Computed values

optB88-vdW run on orthorhombic Nb3HfSi4 [Pmmn] (remark: doubtful: it includes the strain energy of another functional's geometry) finished: E_f = -0.28 eV atom⁻¹
PET-OMAD-S (machine-learned potential) run on TaTi3Si4 [Pmmm] finished: cell volume per atom = 14.6 Å³/atom
HSE06 run on HfWTe4, sheet (remark: doubtful: the gap is so narrow that the bands may be crossed or inverted) finished: calculated band-gap energy = 0.11 eV
PBE run on NiCoO2 [R-3m], on the lattice of PtCoO2 (remark: doubtful) finished: density of states within about 0.2 eV of the Fermi energy = 0.683 states/eV per atom, spin polarisation of the electronic states near the Fermi level = -9.89 %
r²SCAN+rVV10 run on cubic aluminium antimonide [F-43m], ε_[110] = -0.8%, uniaxial finished: cell volume per atom = 29.2 Å³/atom; vs measured: unstrained AlSb (F-43m): volume 28.86 Å³/atom (diffraction)
AM05 run on Co2Ni2SiGe3 [Pm] (remark: doubtful: it includes the strain energy of another functional's geometry) finished: E_f = -0.41 eV atom⁻¹
PBE run on zinc-blende aluminum monophosphide, (110) plane strained biaxially by +1.2% finished: E(ε) − E(0) = 3.139 meV per atom, mean biaxial stress (tension positive) = 2.026 GPa
PBE+D4 run on CdZnO2 [P3m1] (remark: without LO-TO splitting) finished: highest-frequency Γ mode without LO–TO splitting = 527 1/cm
PBEsol run on K2HF [P4/mmm] finished: hole conductivity effective mass (directional harmonic mean) = 1.168 m0
LDA run on tetragonal Ni2HfCaC2 [P-4m2] finished: a = 3.528 Å, length of lattice vector c = 6.560 Å, ρ = 7.320 g/cc, avg. NN distance r_NN = 1.982 Å, shortest C nearest-neighbour distance = 1.766 Å, distance from C to its farthest first-shell neighbor = 1.766 Å
PBEsol run on rhombohedral NbLi7O6 [R3] finished: cell volume per atom = 9.1 Å³/atom
PET-MAD-S 1.6 (machine-learned potential) run on Li3Ag2F5 [Immm] (remark: without LO-TO splitting) finished: highest-frequency Γ mode without LO–TO splitting = 540 1/cm
r2SCAN run on orthorhombic Cr2CaP2O10 [Fddd] finished: maximum site-projected spin moment = 2.400 μB
PW91 run on cubic CdAuYMg [F-43m] (remark: doubtful: it includes the strain energy of another functional's geometry) finished: E_f = -0.58 eV atom⁻¹
PBEsol run on tetragonal Cu2NiAg [P4mm] finished: ρ × λ parallel to the c axis = 9.511 10⁻¹⁶ Ω m²
r2SCAN run on tetragonal Co2TiZrAs2 [P-4m2] finished: E_f = -0.87 eV atom⁻¹
PBE run on orthorhombic Ti3ScO4 [Cmmm] (remark: doubtful: it includes the strain energy of another functional's geometry) finished: E_f = -2.45 eV atom⁻¹
PBEsol run on MnOTe [Imm2] finished: a = 6.878 Å, unit cell dimension b = 6.881 Å, length of lattice vector c = 9.574 Å, ρ = 5.821 g/cc, avg. NN distance r_NN = 2.161 Å, shortest Te nearest-neighbour distance = 2.670 Å; vs measured: MnOTe (phase not stated): density 5.08 g/cm³ (powder)
optB88-vdW run on trigonal W2SeTe3 [P-3m1], ordered P-3m1 structure with 20% unlike-atom pairs finished: electron effective mass m* = 0.55 m0
PET-OMAD-S (machine-learned potential) run on GaAl2P3 [I-4m2] finished: E_f = -0.51 eV atom⁻¹
MACE-MPA-0 (machine-learned potential) run on cubic rubidium fluoride [Pm-3m] finished: compression modulus = 36 GPa; vs measured: RbF (Fm-3m): bulk modulus 26.68 GPa (298 K, isothermal)
r2SCAN run on trigonal Al3GaIn2N6 [P3m1], external pressure of 10 GPa finished: hole conductivity effective mass (directional harmonic mean) = 0.745 m0
PBEsol run on tetragonal Sn4RuMn [I422] finished: net magnetic moment μ = 0.49 μ_B/atom
PET-OMat-S (machine-learned potential) run on hexagonal Ge3Si3N8 [P-6], (0001) plane strained biaxially by -3% finished: E(ε) − E(0) = 29.43 meV per atom, mean biaxial stress (tension positive) = -13.73 GPa
PBE run on Ge2SSe [Pmn21] finished: hole conductivity effective mass (directional harmonic mean) = 0.361 m0
HSE06 run on SnZrS4, sheet finished: electron affinity χ = 5.95 eV
PBE run on rhombohedral indium monophosphide [R-3m] finished: a = 4.190 Å, length of lattice vector c = 20.92 Å, ρ = 4.566 g/cc, avg. NN distance r_NN = 2.413 Å, smallest separation between any indium atom and another atom = 2.604 Å; vs measured: InP (cubic -43m, F-43m): density 4787 kg/m³
PBE run on orthorhombic MoWGeSi3 [Amm2], ε_[010] = -0.75%, uniaxial (remark: doubtful) finished: density of states within about 0.2 eV of the Fermi energy = 0.115 states/eV per atom
PET-OMat-S (machine-learned potential) run on WAl2NbCo8 [P3m1] finished: lowest ω_opt(Γ) (< 0 if imaginary) = -49.82 1/cm
CHGNet 0.3.0 (machine-learned potential) run on cubic barium metatitanate [Pm-3m], (110) plane strained biaxially by -1.5% finished: cell volume per atom = 12.9 Å³/atom; vs measured: unstrained BaTiO3 (Pm-3m): volume 13.61 Å³/atom (diffraction)
PBEsol0 run on zinc-blende ZnSe [F-43m], (001) plane strained biaxially by +3.6% finished: calculated band-gap energy = 2.38 eV; vs measured: unstrained ZnSe (F-43m): band gap 2.7 eV (bulk)
mBJ run on tetragonal magnesium chromite [I4_1/amd], (001) plane strained biaxially by +3% finished: calculated band-gap energy = 3.51 eV; vs measured: MgCr2O4 (Fd-3m): band gap 2.98 eV (nanostructure)